Computed values

Task: estimate the PBEsol result for Ta2O5 (space group Pmmn) (+1.5% biaxial strain in the (001) plane).
Answer: lowest optical-branch frequency at the BZ center (negative for an imaginary mode) -59.97 cm⁻¹

Task: estimate the r²SCAN result for HfZr2MoC2N2 (space group Cm, No. 8) (ε_biax = +2.25% in the (001) plane, all other strains zero).
Answer: average nearest-neighbor distance ⟨d_NN⟩ 2.254 Å, shortest C–neighbor distance in the first coordination shell 2.216 Å and longest C bond length in the first coordination shell 2.514 Å

Q: What does MACE-MPA-0+D3(BJ) (machine-learned potential) give for LuGa2AlO6 (space group R3, No. 146)?
A: The elastic stiffness constant C44 is 81.29 GPa, the ν_VRH is 0.316, the longitudinal sound velocity v_l (polycrystalline) is 6.556 km/s, the speed of sound (shear waves, polycrystal) is 3.403 km/s and the Debye temperature derived from elastic moduli is 520.6 K.

Task: estimate the PBE result for LiAg2Cd (space group Fm-3m).
Answer: lowest optical-branch frequency at the BZ center (negative for an imaginary mode) 84.31 cm⁻¹

Task: estimate the PET-OMAD-S (machine-learned potential) result for TiNbCuRuAl4 (space group P-4m2, No. 115) (uniaxial strain ∥ [100]: +1.5%).
Answer: strain energy 0.503 meV/atom and applied uniaxial stress (σ > 0 for tension) 0.740 GPa

Q: What does HSE06@PBE give for Cd4SSeTe2 (space group Pm, No. 6) (at p = 0.5 GPa)?
A: The calculated smallest direct gap is 0.786 eV.

Task: estimate the PBEsol result for rutile titania (space group P42/mnm, No. 136).
Answer: calculated VBM–CBM gap 1.86 eV
Experiment gives it a band gap of 3.0 eV (rutile, direct).

Task: estimate the PBEsol result for PbSrTi2O6 (space group Fm-3m) (+1% uniaxial strain along [001]).
Answer: atomic volume 12.0 Å3/atom

Q: What does Stillinger-Weber (force field) give for ZnTe (zinc telluride) (space group P63mc, No. 186) ((0001) plane strained biaxially by +2%)?
A: The strain energy is 6.292 meV/atom and the avg. in-plane stress (+ = tension) is 1.818 GPa.

Q: What does r²SCAN give for ordered HgS0.25Te0.75 (space group Pmm2, No. 25)?
A: The bulk modulus B_0 is 43 GPa.

Task: estimate the PBE result for Ta3Hf4VSi8 (space group Pmm2, No. 25).
Answer: DOS within ~0.4 eV of E_F 0.510 states/eV per atom

Q: What does r²SCAN give for chalcopyrite cadmium germanium arsenide (space group I-42d, No. 122) (remark: doubtful: the gap is so narrow that the bands may be crossed or inverted)?
A: The calculated VBM–CBM gap is 0.08 eV.
Experiment gives it a band gap of 0.53 eV (0 K).

Q: What does LDA give for BaCa2As2 (space group Cmc21, No. 36) (remark: doubtful: it includes the strain energy of another functional's geometry)?
A: The enthalpy of formation is -1.18 eV atom⁻¹.

Q: What does PBE give for Cr3Co2Si (space group Fd-3m, No. 227)?
A: The net magnetic moment μ is 0.64 μB per atom.

Task: estimate the LDA result for WMo2C3 (space group P-6m2, No. 187).
Answer: DOS within ~0.2 eV of E_F 0.201 states/eV per atom

Task: estimate the PET-MAD-S 1.6 (machine-learned potential) result for ordered W0.75Mo0.25O3 (space group Pmm2, No. 25) ((001) plane strained biaxially by +2.25%).
Answer: strain energy 16.47 meV/atom and avg. in-plane stress (+ = tension) 8.417 GPa

Q: What does PBE+D3(BJ) give for ordered GeS1.5Te0.5 (space group P3m1, No. 156)?
A: The DOS within ~0.2 eV of E_F is 0.364 states/eV per atom.

Q: What does MACE-MPA-0 (machine-learned potential) give for TiTa2NbC4 (space group Cmmm) (+1.6% biaxial strain in the (001) plane)?
A: The strain energy is 11.35 meV/atom and the avg. in-plane stress (+ = tension) is 10.10 GPa.

Task: estimate the PBEsol result for CaMg4Hf (space group P-6m2, No. 187) (remark: doubtful: it includes the strain energy of another functional's geometry).
Answer: enthalpy of formation 0.14 eV atom⁻¹

Task: estimate the B3LYP result for Na2SiBrI5 (space group I4mm, No. 107).
Answer: calculated VBM–CBM gap 1.38 eV

Task: estimate the non-SCC DFTB (tight binding) result for 4H-silicon carbide ((0001) plane strained biaxially by +2.25%) (remark: without LO-TO splitting).
Answer: highest Γ-point phonon frequency 769 cm⁻¹
In the lab, unstrained SiC (3C (zinc blende), F-43m) shows a highest zone-centre phonon of 797.5 cm⁻¹ (292 K, FTIR reflectance).

Q: What does HSE06 give for Si5Ge7 (space group C2)?
A: The calculated VBM–CBM gap is 1.31 eV.

Q: What does rigid-ion Morse (force field) give for Fe2O3 (space group R-3c) (+0.5% biaxial strain in the (10-10) plane)?
A: The atomic volume is 9.6 Å3/atom.
Measurements on unstrained Fe2O3 (C2/c) find a volume of 10.07 Å³/atom (293 K, diffraction).

Q: What does PET-OMAD-S (machine-learned potential) give for SiMoO5 (space group Amm2, No. 38)?
A: The bulk modulus B_0 is 219 GPa.

Q: What does PET-OMat-S (machine-learned potential) give for PtNiGeSi (space group P4mm, No. 99)?
A: The enthalpy of formation is -0.36 eV atom⁻¹.

Task: estimate the HSE06@PBE result for a two-dimensional crystal of CaHgCl4.
Answer: electron affinity (EA) 4.81 eV

Task: estimate the PBE result for MgNiO2 (space group C2/m) (-0.75% biaxial strain in the (001) plane) (remark: doubtful).
Answer: atomic volume 9.3 Å3/atom

Task: estimate the PBE result for CdHgS2 (space group P3m1) (-2.4% biaxial strain in the (10-10) plane) (remark: without LO-TO splitting).
Answer: highest Γ-point phonon frequency 300 cm⁻¹

Q: What does PBE give for CuInHf2O6 (space group P4/mmm, No. 123) (remark: doubtful)?
A: The DOS within ~0.2 eV of E_F is 0.216 states/eV per atom.

Task: estimate the LDA result for HgMn5Se2Te4 (space group P3m1).
Answer: net magnetic moment μ 2.04 μB per atom

Q: What does LAK give for AlB3N4 (space group R3m) (at 4.5 GPa)?
A: The hole effective mass (harmonic mean over directions) is 0.883 m_0.

Task: estimate the PBEsol result for BiAlPAs (space group Pmm2) (at 0.5 GPa).
Answer: longest P bond length in the first coordination shell 2.364 Å and volume change -0.863 %